First-principles data

We ran DFT-r2SCAN on La2NiIr3Ge4 (space group P-4m2) and found that its mean atomic volume is 19 Å^3/atom.
When Ac2RhBr (space group R-3m) is calculated with r2SCAN+rVV10, the mean atomic volume is 33 Å^3/atom.
When AgPd2AuF8 (space group P-1) is calculated with r2SCAN+rVV10, the mean atomic volume is 14 Å^3/atom.
We ran DFT-r2SCAN on Bi4Cu3V2O14 (space group P-1) and found that its mean atomic volume is 13 Å^3/atom. Experiment gives it a volume of 13.40 Å³/atom (293 K, diffraction).
When Sr2Pd4GeBi3 (space group P-4m2, tetragonal) is calculated with DFT-r2SCAN, the mean atomic volume is 24 Å^3/atom.
When RbBaAg2Te4 (space group I4mm) is calculated with r2SCAN+rVV10, the mean atomic volume is 32 Å^3/atom.
When CsIrNbO6 (space group Imma) is calculated with DFT-r2SCAN, the mean atomic volume is 15 Å^3/atom.
We ran DFT-r2SCAN on TaVIr2Ge2 (space group Pm, monoclinic) and found that its mean atomic volume is 17 Å^3/atom.
When K3GaCl6 (space group Cmc21, orthorhombic) is calculated with r2SCAN+rVV10, the mean atomic volume is 31 Å^3/atom.
We ran r2SCAN+rVV10 on CaCdInCl5 (space group C2/c, monoclinic) and found that its mean atomic volume is 29 Å^3/atom.
When ZrV2Al5 (space group I4/mmm, tetragonal) is calculated with DFT-r2SCAN, the mean atomic volume is 16 Å^3/atom.
We ran DFT-r2SCAN on Y2RuSi (space group P21/m, monoclinic) and found that its mean atomic volume is 22 Å^3/atom.